First-principles data

CdI2-type MnI2 (pressure: 2 GPa) was studied in rev-vdW-DF2 (remark: not the ground state), where its magnetic moment equals 1.7 μB per atom. Within PET-MAD-S 1.6 (machine-learned potential), cubic spinel CdIn2O4 (under biaxial strain of -0.75% in the (001) plane) is found to have an energy relative to the unstrained cell of 0.665 meV/atom and a mean in-plane stress, positive in tension of -0.999 GPa. LaYAl2O6 in #44 was studied in r2SCAN, where its volume equals 11 Å³ per atom. Within PET-OMat-S (machine-learned potential), CaMn2Sb2 in P-3m1 (-2.4% biaxial strain in the (0001) plane) is found to have a volume of 26 Å³ per atom. A 2D sheet of Sc2Se2Te was studied in HSE06 (remark: doubtful), where its electron affinity equals 4.7 eV. Pb2SnTiO6 in #225 was studied in SevenNet-l3i5 (machine-learned potential), where its shear modulus (Hill average) equals 66.69 GPa, its Young's modulus (Hill average) equals 175.8 GPa, its elastic constant C11 equals 259.6 GPa, its elastic constant C12 equals 111.5 GPa and its elastic constant C44 equals 62.22 GPa. BaLiAgGeSe4 in I-4 (+2% uniaxial strain along [001]) was studied in r2SCAN (remark: without LO-TO splitting), where its highest zone-center phonon equals 315 cm⁻¹. Within PBE+D3(BJ), SbVSe4 in P-6m2 (spins alternating (0001) planes) is found to have a density of states within about 0.4 eV of the Fermi level of 0.515 states/eV per atom, a largest spin moment on one atom of 0.948 μB and an energy relative to the ferromagnetic start of 6.41 meV per V atom. PdSe2 in #205 (under biaxial strain of +4.5% in the (001) plane) was studied in rVV10, where its density equals 6.629 g/cm³, its mean distance to the nearest neighbour equals 2.495 Å, its shortest distance from Se to its first shell of neighbours equals 2.457 Å, its longest distance from Se to its first shell of neighbours equals 2.774 Å and its strain normal to the (001) plane equals -4.610 %. As measured, unstrained PdSe2 (distorted pyrite-type orthorhombic, Pbca) has a density of 6.77 g/cm³. Within r²SCAN+D3(BJ), WMoS2Se2 in #187 (under biaxial strain of +1% in the (0001) plane) is found to have a volume of 19 Å³ per atom. A sheet of V2O5 (-1.5% uniaxial strain along a shortest lattice vector) was studied in r2SCAN, where its ionization energy equals 9.2 eV. Within HSE06, 4H-SiC (under biaxial strain of -1.6% in the (11-20) plane) is found to have a calculated band gap of 3.0 eV. In experiments on unstrained SiC (4H, P63mc), the band gap is 3.2 eV (298 K). Zn5S3Te2 in #139 was studied in RPBE, where its density of states within about 0.2 eV of the Fermi level equals 0.129 states/eV per atom. InSbSeTe2 in R3m was studied in rVV10, where its lattice constant a equals 4.293 Å, its lattice constant c equals 29.63 Å, its density equals 6.011 g/cm³ and its mean distance to the nearest neighbour equals 2.993 Å. ilmenite-type LiNbO3 was studied in PBEsol, where its density equals 4.456 g/cm³, its mean distance to the nearest neighbour equals 1.936 Å, its lattice constant a equals 5.193 Å, its lattice constant c equals 14.16 Å and its mean distance from the Nb site to its 6 nearest neighbours equals 2.002 Å. Experimentally, LiNbO3 (R-3) has a = 5.212, c = 14.356 Å (powder, Powder X-ray Rietveld refinement). Experimentally, LiNbO3 (point group 3m, R3c) has a density of 4.7 g/cm³ (single crystal). Sc3NO3 in #166 was studied in LDA, where its calculated smallest direct gap equals 1.744 eV.